Computed values

Bi2O2Se [I4/mmm], -1.5% uniaxial deformation along [100] / r2SCAN meta-GGA (remark: doubtful: the result may have an error that comes from the set-up or the analysis) / m_e*: 0.19 mₑ; vs experimental value: unstrained Bi2O2Se (body-centred tetragonal, I4/mmm): electron mass = 0.14 m_e (single crystal, in the basal plane, 10 K, ARPES)
LaYO2Te [I4mm], ε_biax = -1.6% in the (001) plane / GGA-PBEsol / m_e*: 5.02 mₑ
Ag2CdSiSe2Te2 [C2] / GGA-PBEsol / m_e*: 0.06 mₑ
FrKAlAgCl6 [F-43m] / GGA-PBEsol / m_e*: 0.31 mₑ
Cu2ZnHfS4 [I-4] / r2SCAN meta-GGA / m_e*: 0.58 mₑ
C5N4 [R3c], under +6.75% shear between [1-100] and [11-20] / r2SCAN+D3(BJ) (remark: doubtful) / m_e*: 2.03 mₑ
Zn2In2N2SO [Pm] / r2SCAN meta-GGA / m_e*: 0.07 mₑ
C6Cl2N2S4 [P2_1/c] / GAM / m_e*: 1.61 mₑ
Al6MoO12 [R-3] / GGA-PBEsol (remark: doubtful) / m_e*: 6.12 mₑ
BaAg2SiO3Se [Cmm2] / WC (remark: doubtful: the gap is so narrow that the bands may be inverted) / m_e*: 0.29 mₑ
WS2 [P-6m2], at 1.5 GPa / DFT-LDA / m_e*: 0.57 mₑ
C2N4O4S3 [C2/c] / r2SCAN+D3(BJ) (remark: doubtful) / m_e*: 3.43 mₑ